Calculated properties

DFT-HSE06 run on LaTiNi2 (Amm2, no. 38), on the lattice of LaScNi2 finished: calculated energy band gap = 0.00 eV
PET-OMat-S (machine-learned potential) run on Ga7NAs6 (R3m, no. 160) finished: softest optical mode frequency at q = 0 (negative if unstable) = 31.60 1/cm
DFT-PBEsol run on MgHg3SeTe3 (Cm, no. 8) finished: Hill shear modulus = 12.42 GPa, polycrystalline Young's modulus (Hill) = 33.82 GPa, ω_max(Γ) of the simulation cell = 260.6 1/cm, ν (Hill average) = 0.362, longitudinal wave velocity of the polycrystalline aggregate = 2.886 km s⁻¹, transverse sound velocity vt of the polycrystalline aggregate = 1.342 km s⁻¹
DFT-r2SCAN run on MnV3P2 (I4mm, no. 107) finished: net magnetization = 0.66 μB per atom
DFT-PBEsol run on ordered Ga0.5Al0.5N (P3m1, no. 156), at 9 GPa finished: volume = 10.5 Å³/atom
DFT-HSE06 run on BaCrF6 (R-3, no. 148) finished: volume = 19.1 Å³/atom; vs experiment: BaCrF6 (R-3m): volume = 13.83 Å³/atom (diffraction)
DFT (LDA) run on Cs4H3Br (Pmmm, no. 47) finished: calculated energy band gap = 2.14 eV
DFT-PBEsol run on Na2Ga2S3Se (C2, no. 5) finished: volume = 23.3 Å³/atom
DFT-r2SCAN run on KTaO3 (Pm-3m, no. 221) (remark: without LO-TO splitting) finished: highest-frequency Γ mode without LO–TO splitting = 534 1/cm; vs experiment: highest zone-centre phonon = 546 cm⁻¹ (single crystal, 300 K, hyper-Raman scattering)
DFT-HSE06 run on LiAuO2 (Cmcm, no. 63) finished: calculated energy band gap = 2.81 eV
DFT-PBEsol run on Pd6In3HfGa2 (Cmmm, no. 65) finished: longitudinal wave velocity of the polycrystalline aggregate = 4.174 km s⁻¹, transverse sound velocity vt of the polycrystalline aggregate = 1.767 km s⁻¹, elastic-constant Debye temperature TD = 234.5 K
DFT (LDA) run on MoRu2Si (P4/mmm, no. 123) (remark: without LO-TO splitting) finished: highest-frequency Γ mode without LO–TO splitting = 361 1/cm
MVS run on TlInS (Cmcm, no. 63), -2.4% biaxial strain in the (001) plane, other dimensions held finished: density of states N(E) averaged over approximately EF ± 0.2 eV = 0.140 states/eV per atom
HLE17 run on GaZn2SbSO5 (P1, no. 1) (remark: doubtful) finished: orientationally averaged effective hole mass (harmonic average) = 0.953 m_e
PET-MAD-S 1.6 (machine-learned potential) run on V2ZrTiN4 (Cmmm, no. 65) (remark: not the ground state) finished: softest optical mode frequency at q = 0 (negative if unstable) = -178.1 1/cm
DD-r2SCANH run on RbAgC2 (P4/mmm, no. 123), on the lattice of KAgC2 finished: calculated energy band gap = 4.56 eV